Simulation summary

At the PBE level, SiO2 [P212121] (+0.75% biaxial strain in the (100) plane) shows an energy relative to the unstrained cell of 0.250 meV/atom and a mean in-plane stress, positive in tension of 0.449 GPa.
At the r2SCAN level, InGa3Al2N6 [Cm] (biaxial ε∥ = +2%, (001) plane) shows an energy relative to the unstrained cell of 11.44 meV/atom and a mean in-plane stress, positive in tension of 7.727 GPa.
At the RPBE level, Co4HfTiSi4 [Cmmm] shows a volume of 13.4 Å³/atom.
According to PBE, AgZr2 [Cmcm] has a density of states within about 0.4 eV of the Fermi level of 1.136 states/eV per atom and an energy relative to the I4/mmm order of 129.2 meV/atom.
According to SevenNet-0 (machine-learned potential), BiIn3O6 [R3] has a volume of 14.1 Å³/atom.
At the LDA level, K2TaNbO6 [R3m] (biaxial ε∥ = -2.25%, (0001) plane) shows a lattice constant a of 5.455 Å, a lattice constant c of 13.94 Å and a density of 6.214 g/cm³.
At the PW91 level, cubic strontium titanate [Pm-3m] (uniaxial [110] strain of +2%) shows a mean electron effective mass of 0.58 m_e. When SrTiO3 (Pm-3m) is measured, the electron mass is 1.8 mₑ (roughly, a density-of-states mass, at light doping, below 9 K, from the electronic specific heat, on Nb-doped single crystals).
At the r2SCAN level, PbAl2ZrO6 [P4/mmm] shows a formation energy of -2.82 eV/atom.
According to PBEsol, ScAl [Fd-3m] has a density of 3.150 g/cm³, a mean distance to the nearest neighbour of 2.910 Å, a lattice constant a of 6.720 Å and a mean distance from the Sc site to its 8 nearest neighbours of 2.910 Å.
At the SevenNet-l3i5 (machine-learned potential) level, In2GaAlSe6 [R3] shows an elastic constant C44 of 6.67 GPa, a Poisson's ratio (Hill average) of 0.405, a longitudinal speed of sound in a polycrystal of 3.727 km/s, a transverse speed of sound in a polycrystal of 1.491 km/s and an elastic Debye temperature of 173.8 K.
According to SevenNet-l3i5 (machine-learned potential), MgZnO2 [P3m1] has a formation energy of -2.04 eV/atom.
According to SevenNet-l3i5 (machine-learned potential), NbVW2 [P2/m] (remark: without LO-TO splitting) has a highest zone-center phonon frequency of 219 cm-1.
According to PET-MAD-S 1.6+D3(BJ) (machine-learned potential), LiBiSn2O6 [R3] (external pressure of 2 GPa) has a volume of 12.2 Å³/atom.
At the PBEsol level, β-PdZn [P4/mmm] (uniaxial [001] strain of +1.6%) shows a lattice constant a of 2.833 Å, a lattice constant c of 3.426 Å, a density of 10.37 g/cm³, a mean distance to the nearest neighbour of 2.636 Å, a shortest distance from Pd to its first shell of neighbours of 2.636 Å and a longest distance from Pd to its first shell of neighbours of 2.833 Å. In experiments on unstrained PdZn (P4/mmm), a = 2.899, c = 3.346 Å (diffraction).
According to PBE+D3(BJ), V2Mo2O11 [R-3m] has a lowest optical phonon at the zone centre (negative if imaginary) of -461.3 cm⁻¹.
According to PBE, Y2CoSb2 [P63/mmc] has a volume of 24.3 Å³/atom.
At the MACE-MPA-0 (machine-learned potential) level, InGaAlP3 [Cm] (biaxial ε∥ = -0.8%, (100) plane) shows an energy relative to the unstrained cell of 1.438 meV/atom and a mean in-plane stress, positive in tension of -1.272 GPa.
According to PBEsol, Na2PdC2 [P-3m1] (remark: doubtful) has a hole mass (harmonic mean over directions) of 0.751 m_e.
According to SevenNet-0 (machine-learned potential), ZrVNiSi2 [I-4m2] has a formation energy of -0.67 eV/atom.
At the r2SCAN+rVV10 level, Nb3N2 [R-3m] (biaxial ε∥ = +3%, (0001) plane) shows a density of states within about 0.2 eV of the Fermi level of 0.502 states/eV per atom.
At the r2SCAN level, Sr2BiTaO6 [Pmm2] shows a volume of 16.8 Å³/atom.
At the MACE-MPA-0 (machine-learned potential) level, copper(II) sulfide [P42/mmc] (uniaxial [100] strain of +0.8%) shows an energy relative to the unstrained cell of 0.239 meV/atom and a uniaxial stress, positive in tension of 0.538 GPa.
At the GFN1-xTB (tight binding) level, W3MoS8 [P-6m2] (uniaxial [1-100] strain of +1%) shows a lowest optical phonon at the zone centre (negative if imaginary) of 15.05 cm⁻¹.
According to PBEsol, NbRuRhCo [Pmmm] (biaxial ε∥ = +1.5%, (001) plane) has a lattice constant a of 3.785 Å, a lattice constant b of 3.822 Å, a lattice constant c of 3.758 Å, a density of 10.87 g/cm³, a mean distance to the nearest neighbour of 2.667 Å and a shortest distance from Ru to its first shell of neighbours of 2.667 Å.
According to PBE, In3P2As [C222] has a formation energy of -0.23 eV/atom.
According to rVV10, Al4TeSeS2 [P3m1] has a lowest optical phonon at the zone centre (negative if imaginary) of 22.63 cm⁻¹.
At the PBE level, Fe2Co3Ni3 [Pmmm] shows a density of states within about 0.2 eV of the Fermi level of 0.824 states/eV per atom, a spin polarisation near the Fermi level of -60.63 % and a largest spin moment on one atom of 2.737 μB.
At the PW91 level, fluorite-type germanium dioxide (remark: doubtful: it includes the strain energy of another functional's geometry) shows a formation energy of -0.95 eV/atom. In the lab, GeO2 (phase not stated) shows a formation enthalpy of -538 kJ/mol (298 K).
At the PBE level, Cd4P6ICl [C2] (biaxial ε∥ = +1.6%, (010) plane) shows a volume of 24.5 Å³/atom.
According to GFN1-xTB (tight binding), CoNi3Si8 [C2/m] (uniaxial [010] strain of -0.5%) has a volume of 14.5 Å³/atom.
At the LAK level, AlCu [Pm-3m] shows a density of states within about 0.2 eV of the Fermi level of 0.309 states/eV per atom and a mean Fermi velocity of 8.653 10⁵ m/s.
According to mBJ, YScAl2O6 [P-3m1] (in the unit cell of YLuAl2O6) (remark: doubtful) has a mean electron effective mass of 4.89 m_e.